Computed values

PET-MAD-S 1.6 (machine-learned potential) gives Au1 Zn1 (P6_3/mmc) a volume of 18 Å³/atom. As measured, Au1 Zn1 (Pm-3m) has a volume of 16.23 Å³/atom (diffraction). PBEsol gives Mo1 Ni2 Si4 Ti1 (P2/m) a density of states within about 0.2 eV of the Fermi level of 0.500 states/eV per atom. PBE gives ScAlO3 (R32) (-1.2% uniaxial strain along [0001]) (remark: doubtful) a mean electron effective mass of 1.87 m_e. PBE+U gives Ca2 In1 Ni1 O5 (Ima2) a net magnetic moment of 0.1 μB/atom. PBE+D3(BJ) gives Sb2Te3 (R-3m) (-1.5% biaxial strain in the (0001) plane) a lowest optical phonon at the zone centre (negative if imaginary) of 51.57 cm⁻¹. r2SCAN predicts that ordered Sc0.5Al0.5N (C2/m) has a lowest optical phonon at the zone centre (negative if imaginary) of 180.3 cm⁻¹, a mean electronic relative permittivity of 7.165 and a long-wavelength refractive index (mean over directions) of 2.677. r2SCAN predicts that N11 Na3 V6 (P4bm) has a hole mass (harmonic mean over directions) of 1.674 m_e. PET-OMAD-S (machine-learned potential) gives Ti2 W5 (Fmmm) (+2% uniaxial strain along [100], other dimensions held) an energy relative to the unstrained cell of 6.324 meV/atom and a uniaxial stress, positive in tension of 6.362 GPa. PBEsol0 predicts that B1 Ba1 F2 Ga1 O3 (P-62c) (on the lattice of BaAlBO3F2) has a calculated smallest direct gap of 8.194 eV. PET-OMAD-S (machine-learned potential) predicts that N2 Si1 Zn1 (P3m1) (remark: without LO-TO splitting) has a highest zone-center phonon frequency of 999 cm-1. PBE gives marcasite-type FeSe2 (Pnnm) (+1% biaxial strain in the (010) plane) a lowest optical phonon at the zone centre (negative if imaginary) of 142.7 cm⁻¹. r²SCAN+rVV10 gives Cl4 Sn1 (P2/c) (+1.6% biaxial strain in the (001) plane) a calculated smallest direct gap of 2.922 eV. r2SCAN predicts that K3Cu3As2 (R-3m) has a lattice constant a of 5.744 Å, a lattice constant c of 20.54 Å, a density of 3.887 g/cm³, a mean distance to the nearest neighbour of 2.752 Å, a shortest distance from K to its first shell of neighbours of 3.322 Å and a longest distance from K to its first shell of neighbours of 3.803 Å. PET-MAD-S 1.6 (machine-learned potential) gives Al1 Cl6 Cs2 Na1 (Fm-3m) a shear modulus (Hill average) of 14.63 GPa, a Young's modulus (Hill average) of 36.28 GPa, an elastic constant C11 of 41.41 GPa, an elastic constant C12 of 14.21 GPa, an elastic constant C44 of 15.35 GPa and a Poisson's ratio (Hill average) of 0.240. PBEsol gives ordered MnS0.5Se0.5 (C222) (+1.12% shear strain between [001] and [100]) a net magnetic moment of 0.0 μB/atom. PBEsol predicts that Al1 Co2 Ta1 (P4/mmm) (spins ferromagnetic) has a lattice constant a of 4.167 Å, a lattice constant c of 2.941 Å, a density of 10.60 g/cm³ and a mean distance to the nearest neighbour of 2.550 Å.